formula; symmetry; method; remark; result; expt.
tetragonal NbPt; #123; r2SCAN; metallic, and in good metals electrons carry most of the heat; "electronic thermal conductivity from the Wiedemann–Franz law at 300 K 75 W m-1 K-1; K/μ 2.02; P-wave velocity VP 5.29 km s⁻¹; sound velocity vT (shear mode) 2.89 km s⁻¹; mean sound speed 3.22 km s⁻¹; TD 379 K; minimum lattice thermal conductivity κ_min 0.96 W m-1 K-1"; -
Mg3Rh2PdIn3; P-62m; r2SCAN; metallic, and in good metals electrons carry most of the heat; "electronic thermal conductivity from the Wiedemann–Franz law at 300 K 42 W m-1 K-1; K/μ 2.56; P-wave velocity VP 4.52 km s⁻¹; sound velocity vT (shear mode) 2.29 km s⁻¹; mean sound speed 2.57 km s⁻¹; TD 293 K; minimum lattice thermal conductivity κ_min 0.75 W m-1 K-1"; -
trigonal HfZrO; #156; r2SCAN; metallic, and in good metals electrons carry most of the heat; "electronic thermal conductivity from the Wiedemann–Franz law at 300 K 31 W m-1 K-1; K/μ 1.72; P-wave velocity VP 5.63 km s⁻¹; sound velocity vT (shear mode) 3.22 km s⁻¹; mean sound speed 3.58 km s⁻¹; TD 425 K; minimum lattice thermal conductivity κ_min 1.1 W m-1 K-1"; -
tetragonal Ta2FeB2; #127; r2SCAN; metallic, and in good metals electrons carry most of the heat; "Wiedemann–Franz estimate of the electron thermal conductivity in PBEsol at 300 K 22 W m-1 K-1; K/μ 1.49; P-wave velocity VP 6.31 km s⁻¹; sound velocity vT (shear mode) 3.75 km s⁻¹; mean sound speed 4.15 km s⁻¹; TD 552 K; minimum lattice thermal conductivity κ_min 1.5 W m-1 K-1"; -
tetragonal SrMg2Si2; #139; r2SCAN; metallic, and in good metals electrons carry most of the heat; "electronic thermal conductivity from the Wiedemann–Franz law at 300 K 16 W m-1 K-1; K/μ 1.29; P-wave velocity VP 6.34 km s⁻¹; sound velocity vT (shear mode) 3.92 km s⁻¹; mean sound speed 4.32 km s⁻¹; TD 455 K; minimum lattice thermal conductivity κ_min 0.99 W m-1 K-1"; -
ferrite (elemental iron); -; r2SCAN; metallic, and in good metals electrons carry most of the heat; "Wiedemann–Franz estimate of the electron thermal conductivity in PBEsol at 300 K 120 W m-1 K-1; K/μ 2.66; P-wave velocity VP 5.81 km s⁻¹; sound velocity vT (shear mode) 2.91 km s⁻¹; mean sound speed 3.26 km s⁻¹; TD 427 K; minimum lattice thermal conductivity κ_min 1.2 W m-1 K-1"; longitudinal speed of sound = 5.96 km/s (bulk (plate) velocity), transverse speed of sound = 3.24 km/s (polycrystal, 295 K), mean speed of sound = 3.488 km/s (Debye velocity from nuclear resonant inelastic x-ray scattering), Debye temperature = 470 K (α (bcc), ferromagnetic)
tetragonal LaCoGe3; #107; r2SCAN; metallic, and in good metals electrons carry most of the heat; "electronic thermal conductivity from the Wiedemann–Franz law at 300 K 28 W m-1 K-1; K/μ 1.74; P-wave velocity VP 4.95 km s⁻¹; sound velocity vT (shear mode) 2.83 km s⁻¹; mean sound speed 3.14 km s⁻¹; TD 353 K; minimum lattice thermal conductivity κ_min 0.84 W m-1 K-1"; -
tetragonal Ca3Mg2Ag; #123; r2SCAN; metallic, and in good metals electrons carry most of the heat; "electronic thermal conductivity from the Wiedemann–Franz law at 300 K 60 W m-1 K-1; K/μ 2.19; P-wave velocity VP 4.26 km s⁻¹; sound velocity vT (shear mode) 2.27 km s⁻¹; mean sound speed 2.53 km s⁻¹; TD 245 K; minimum lattice thermal conductivity κ_min 0.52 W m-1 K-1"; -